Simulation summary

## ZnTiN2 [I-42d, #122], +2.25% shear deformation between [001] and [100]
DFT (r2SCAN) results
static dielectric constant κ: 14.5

## Cs2TeCl4I2 [I4/mmm], at 3 GPa
DFT (r2SCAN) results
static dielectric constant κ: 8.0

## Hf2SnGeO8 [C222, #21]
r²SCAN+D3(BJ) results
static dielectric constant κ: 10.5

## RbLi2YCl6 [R-3, #148]
SG4 results
static dielectric constant κ: 7.3

## matlockite-type BaFCl, +2.4% shear deformation between [001] and [110]
DFT (PBEsol) results
static dielectric constant κ: 9.0

## GaPSSe3 [P1], +1.5% biaxial strain in the (001) plane, other dimensions held
DFT (PBEsol) results
static dielectric constant κ: 10.3

## BaSrHf2O6 [R3, #146], at a pressure of 10 GPa
DFT (PBEsol) results
static dielectric constant κ: 11.8

## Ba2LaNbO6 [C2/m, #12], +2% axial strain in the [010] direction
r²SCAN+D3(BJ) results
static dielectric constant κ: 53.3
experiment: unstrained Ba2LaNbO6 (C2/m): static permittivity = 45 (Hakki-Coleman resonator)

## Na2SiN2 [C2/m, #12]
DFT (r2SCAN) results
remark: doubtful
static dielectric constant κ: 7.9

## Cu2CdSiS4 [Pmn21], at 10 GPa
DFT (r2SCAN) results
static dielectric constant κ: 8.9

## K4SiGeP4 [I222]
DFT (r2SCAN) results
static dielectric constant κ: 9.5

## CsKScBiTe4 [P2/m, #10]
DFT (PBEsol) results
static dielectric constant κ: 20.9

## La4SeS3Po2 [Cm, #8]
DFT (PBEsol) results
static dielectric constant κ: 16.5

## BeTe [P4_2/mnm, #136], +2% axial strain in the [110] direction
r²SCAN+D4 results
static dielectric constant κ: 7.9

## RbLi2F3 [I4/mmm]
r²SCAN+D3(BJ) results
static dielectric constant κ: 7.1

## Mg2CdZnO4 [Cm, #8], under biaxial strain of +1% in the (001) plane
DFT (PBEsol) results
static dielectric constant κ: 8.4

## Pt4Ge4TeS3 [R3, #146]
DFT (PBEsol) results
remark: doubtful
static dielectric constant κ: 28.5

## Na2PbSnCl6 [R3, #146], uniaxial strain ∥ [0001]: -3%, transverse dimensions constant
DFT (r2SCAN) results
static dielectric constant κ: 19.0

## Li2TiSe3 [Imm2, #44]
DFT (PBEsol) results
static dielectric constant κ: 8.7

## CuPN2 [I-42d]
DFT (PBEsol) results
static dielectric constant κ: 11.1

## MgCdZn4O6 [Pmm2, #25]
DFT (PBEsol) results
remark: doubtful
static dielectric constant κ: 10.5

## Ba2SrSeO6 [Fm-3m, #225]
r²SCAN+D3(BJ)-ATM results
static dielectric constant κ: 16.3

## Li2Zn2AsP [Cm, #8], uniaxial strain ∥ [100]: +2.4%, transverse dimensions constant
DFT (PBEsol) results
remark: doubtful
static dielectric constant κ: 22.8

## Sr3S2Te [P-3m1, #164]
DFT (PBEsol) results
static dielectric constant κ: 12.0

## CuAlCl4 [I-4, #82]
DFT (r2SCAN) results
static dielectric constant κ: 4.3

## OsSi4P4 [P1, #1], -3% axial strain in the [010] direction
DFT (r2SCAN) results
static dielectric constant κ: 16.4

## TlSbTeO6 [P312, #149]
DFT (PBEsol) results
static dielectric constant κ: 11.2

## SnGeO4 [I4_1md, #109]
DFT (r2SCAN) results
static dielectric constant κ: 15.2

## Zn5S3Te2 [C2, #5]
DFT (PBEsol) results
static dielectric constant κ: 10.5

## MgCdZn3S5 [R3m, #160], under biaxial strain of -2% in the (0001) plane
DFT (r2SCAN) results
static dielectric constant κ: 8.0

## KNaAu2S2 [Amm2, #38]
DFT (PBEsol) results
static dielectric constant κ: 11.8

## CsCuSe [Cmcm, #63]
DFT (PBEsol) results
static dielectric constant κ: 6.2